DFT results

monoclinic ordered Sn₀.₂Ge₀.₄Si₀.₄ [No. 8] (+0.5% biaxial strain in the (001) plane) was studied in DFT-r2SCAN, where its lattice constant a equals 13.52 Å, its lattice parameter b equals 4.084 Å, its lattice parameter c equals 9.968 Å, its density equals 4.441 g/cm³, its average nearest-neighbor distance equals 2.435 Å and its minimum first-shell coordination distance d_min of Ge equals 2.395 Å.
Within DFT-PBEsol, Co2PtNiSi4 [Pm] (+2% biaxial strain in the (010) plane) is found to have a lattice constant a of 5.274 Å, a lattice parameter b of 3.203 Å, a lattice parameter c of 5.906 Å, a density of 8.058 g/cm³, an average nearest-neighbor distance of 2.290 Å and a minimum first-shell coordination distance d_min of Si of 2.234 Å.
Within DFT-PBEsol, cubic LaCoO3 [Pm-3m] (at 3 GPa) is found to have a lattice constant a of 3.760 Å, a density of 7.679 g/cm³, an average nearest-neighbor distance of 2.036 Å, a minimum first-shell coordination distance d_min of Co of 1.880 Å, a longest Co bond length in the first coordination shell of 1.880 Å and a volume change of -1.351 %. As measured, LaCoO3 (Pm-3m) at ambient pressure has a = 3.82 Å (diffraction). As measured, LaCoO3 (R-3c) at ambient pressure has a density of 7280 kg/m³ (298 K, theoretical density from lattice constants).
monoclinic Li₄GeCO₆ [No. 5] (at 16 GPa) was studied in DFT-r2SCAN, where its lattice constant a equals 9.123 Å, its lattice parameter b equals 5.138 Å, its lattice parameter c equals 5.219 Å, its density equals 3.493 g/cm³, its average nearest-neighbor distance equals 1.598 Å and its minimum first-shell coordination distance d_min of O equals 1.251 Å.
Within DFT-PBE, rhombohedral MgFeO₃ [No. 148] is found to have a lattice constant a of 4.954 Å, a lattice parameter c of 13.71 Å, a density of 4.381 g/cm³, an average nearest-neighbor distance of 1.919 Å, a minimum first-shell coordination distance d_min of O of 1.894 Å and a longest O bond length in the first coordination shell of 2.191 Å.
ZnB4Ge [Pmmm] (at 9 GPa) was studied in DFT-PBEsol, where its lattice constant a equals 3.010 Å, its lattice parameter b equals 3.421 Å, its lattice parameter c equals 5.216 Å, its density equals 5.604 g/cm³, its average nearest-neighbor distance equals 1.963 Å and its minimum first-shell coordination distance d_min of Zn equals 2.431 Å.
In4TeSe2S [P3m1] was studied in PBE+D3(BJ), where its lattice constant a equals 4.070 Å, its lattice parameter c equals 16.81 Å, its density equals 5.349 g/cm³ and its average nearest-neighbor distance equals 2.680 Å.
orthorhombic ZnSnPAs [No. 25] was studied in DFT-r2SCAN, where its lattice constant a equals 4.073 Å, its lattice parameter b equals 4.080 Å, its lattice parameter c equals 5.743 Å, its density equals 5.045 g/cm³ and its average nearest-neighbor distance equals 2.441 Å.
Within DFT-PBE, monoclinic ZrTiV₂Co₄Si₄ [No. 6] (+2% biaxial strain in the (001) plane) is found to have a lattice constant a of 6.258 Å, a lattice parameter b of 3.733 Å, a lattice parameter c of 6.838 Å, a density of 6.124 g/cm³, an average nearest-neighbor distance of 2.390 Å and a minimum first-shell coordination distance d_min of Si of 2.267 Å.
hexagonal NbW₃S₈ [No. 187] was studied in PBE+D3(BJ), where its lattice constant a equals 3.188 Å, its lattice parameter c equals 24.08 Å, its density equals 7.058 g/cm³, its average nearest-neighbor distance equals 2.421 Å, its minimum first-shell coordination distance d_min of Nb equals 2.442 Å and its longest Nb bond length in the first coordination shell equals 2.442 Å.
Within DFT-r2SCAN, CaLaAuSi3 [Amm2] (-0.75% biaxial strain in the (001) plane) is found to have a lattice constant a of 4.214 Å, a lattice parameter b of 8.702 Å, a lattice parameter c of 14.27 Å, a density of 5.843 g/cm³, an average nearest-neighbor distance of 2.639 Å and a minimum first-shell coordination distance d_min of La of 3.145 Å.
Within DFT-PBEsol, orthorhombic K₂SbNbO₆ [No. 25] (-3% biaxial strain in the (100) plane) is found to have a lattice constant a of 4.027 Å, a lattice parameter b of 7.691 Å, a lattice parameter c of 3.885 Å, a density of 5.367 g/cm³, an average nearest-neighbor distance of 2.106 Å and a minimum first-shell coordination distance d_min of Nb of 1.924 Å.
2H-AlP was studied in DFT-PBEsol, where its lattice constant a equals 3.865 Å, its lattice parameter c equals 6.345 Å, its density equals 2.345 g/cm³, its average nearest-neighbor distance equals 2.369 Å and its d_min(Al–any atom) equals 2.369 Å. When AlP (sphalerite, F-43m) is measured, the density is 2.36 g/cm³ (X-ray density).
VWN2 [Pmm2] (-2.4% uniaxial strain along [001]) was studied in DFT-r2SCAN, where its lattice constant a equals 2.771 Å, its lattice parameter b equals 2.832 Å, its lattice parameter c equals 4.738 Å, its density equals 11.73 g/cm³, its average nearest-neighbor distance equals 2.102 Å and its minimum first-shell coordination distance d_min of V equals 2.093 Å.
Within DFT-PBE, tetragonal TaO₂F [No. 131] (+3% biaxial strain in the (001) plane) is found to have a lattice constant a of 4.097 Å, a lattice parameter c of 7.742 Å, a density of 5.928 g/cm³, an average nearest-neighbor distance of 1.992 Å, a minimum first-shell coordination distance d_min of O of 1.936 Å and a longest O bond length in the first coordination shell of 2.048 Å.
Within DFT-PBEsol, tetragonal NiAg₃ [No. 123] (-1% uniaxial strain along [110]) is found to have a lattice constant a of 2.804 Å, a lattice parameter c of 7.622 Å, a density of 10.60 g/cm³, an average nearest-neighbor distance of 2.670 Å, a minimum first-shell coordination distance d_min of Ni of 2.626 Å and a longest Ni bond length in the first coordination shell of 2.804 Å.